Calculated properties

Formula & Symmetry & Case & Method & Remark & Result & measured \\
\hline
TlSc3(BO3)4 & R32 & - & r2SCAN+rVV10, averaged at 300 K & - & direction-averaged hole mass 5.50 m_0 & - \\
ordered Ba0.8Ca0.2O & R-3m & - & r2SCAN+rVV10 & - & net magnetic moment μ 0.0 μB per atom & - \\
Ba2CaPd3O6 & Fmmm & - & r2SCAN+rVV10 & - & volume 15 Å³ per atom & volume 15.55 Å³/atom (diffraction) \\
IrNNi4 & Cmmm & - & r2SCAN & - & E_f 0.1 eV atom⁻¹ & - \\
Bi12O20Ti & I23 & - & r2SCAN & - & density ρ 8.96 g cm⁻³; signed distance to the hull of all other phases (positive above) -8 meV per atom; cohesive energy per atom 4.18 eV atom⁻¹ & density 9.1 g/cm³ (sillenite, single crystal, pycnometry) \\
Ca3MoO6 & R-3 & - & r2SCAN+rVV10 & - & net magnetic moment μ 0.0 μB per atom & - \\
pyrite-type MgSe2 & Pa-3 & - & r2SCAN & - & volume 23 Å³ per atom & - \\
Mn3Al3Ge & P4/nmm & - & r2SCAN & the magnetic order is undecided & net magnetic moment μ 0.0 μB per atom & - \\
PbS & P-1 & - & HSE06 & - & computed minimum vertical gap between the valence and conduction bands 1.80 eV & PbS (rocksalt, Fm-3m): smallest direct gap 0.41 eV (300 K) \\
Ac6O12W & R-3 & - & r2SCAN+rVV10 & - & E_f -3.5 eV atom⁻¹ & - \\
La2O2Rb & I4/mmm & - & r2SCAN+rVV10 & - & G 10 GPa; Young's modulus E 27 GPa & - \\
Nb3Mo18Tc4S47 & P3 & (0001) surface & r2SCAN+rVV10 & - & γ_surf 0.2 J/m^2 & - \\
AlAsCaCdSi & P3m1 & - & r2SCAN & - & density ρ 4.14 g cm⁻³; signed distance to the hull of all other phases (positive above) 108 meV per atom; cohesive energy per atom 3.36 eV atom⁻¹ & - \\
In4O4Ti(121) surface & I-4 & - & r2SCAN+rVV10 & - & γ_surf 0.3 J/m^2 & - \\
BeCdTe2 & P3m1 & - & HSE06 & - & Nv*K* for holes (HSE06) 1.8; HSE06 hole effective mass along the lightest direction 0.24 m_0; HSE06 hole effective mass along the heaviest direction 3.41 m_0; minimum vertical separation between the two highest valence bands near the VBM (HSE06) 0.51 eV; assured HSE06 complexity factor for holes 1.8; assured HSE06 hole DOS effective mass 0.51 m_0 & - \\
BiGd9O15 & P-1 & - & r2SCAN & - & volume 15 Å³ per atom & - \\
Ba4GeO3(103) surface & P21/m & - & RPBE & - & N adsorption energy (RPBE) -0.34 eV & - \\
Li4BeO3 & Cccm & - & r2SCAN & - & density ρ 2.19 g cm⁻³; signed distance to the hull of all other phases (positive above) 65 meV per atom; cohesive energy per atom 4.50 eV atom⁻¹ & - \\
GeMnO3 ilmenite & - & - & r2SCAN+U & - & OER overpotential 0.57 V; reaction Gibbs energy ΔG of the OH-to-O step 1.80 eV; ΔG(*OH) 0.85 eV; absolute difference between 1.6 eV and the free energy change of the OH-to-O step 0.20 eV & - \\
Se2Ta & P-3 & - & r2SCAN+rVV10 & - & E_f -0.9 eV atom⁻¹ & - \\
ordered Ni2Sn0.5Ge0.5(001) surface & P21/m & ISPIN = 1 & r2SCAN & - & γ_surf 1.3 J/m^2 & - \\
F8NiPd(31-1) surface & C2 & ISPIN = 1 & r2SCAN+rVV10 & may be polar & γ_surf 0.9 J/m^2 & - \\
Al4Cu9Sr(0001) surface & R-3m & - & r2SCAN & - & DFT-r2SCAN adsorption energy of atomic hydrogen -0.91 eV & - \\
FeGe16O48PSi6 & P1 & - & r2SCAN & - & bulk modulus 41 GPa & - \\
CsHf2NSb2 & P4/mmm & - & r2SCAN & - & G 34 GPa; Young's modulus E 81 GPa & - \\
AlIrMo2O12Y2 & P21 & - & r2SCAN & - & volume 11 Å³ per atom & - \\
MgHgO2 & R-3m & - & HSEsol & - & E_f -1.6 eV atom⁻¹ & - \\
GaS3Y4 & I4/mmm & - & r2SCAN+rVV10 & - & volume 22 Å³ per atom & - \\
Nb4PbTa & Pmmn & - & r2SCAN & - & density ρ 10.12 g cm⁻³; cohesive energy per atom 5.93 eV atom⁻¹; DOS at the Fermi level 1.036 per eV per atom & - \\
AuTa2W & P4/mmm & - & r2SCAN & - & bulk modulus 230 GPa & - \\
La2SnO & Cmcm & (130) surface & r2SCAN & - & γ_surf 0.7 J/m^2 & - \\
scheelite-type O4SrW & - & - & r2SCAN+U, scaled to measurement & - & r²SCAN+U emission energy Eem of Mn²⁺ 2.32 eV & - \\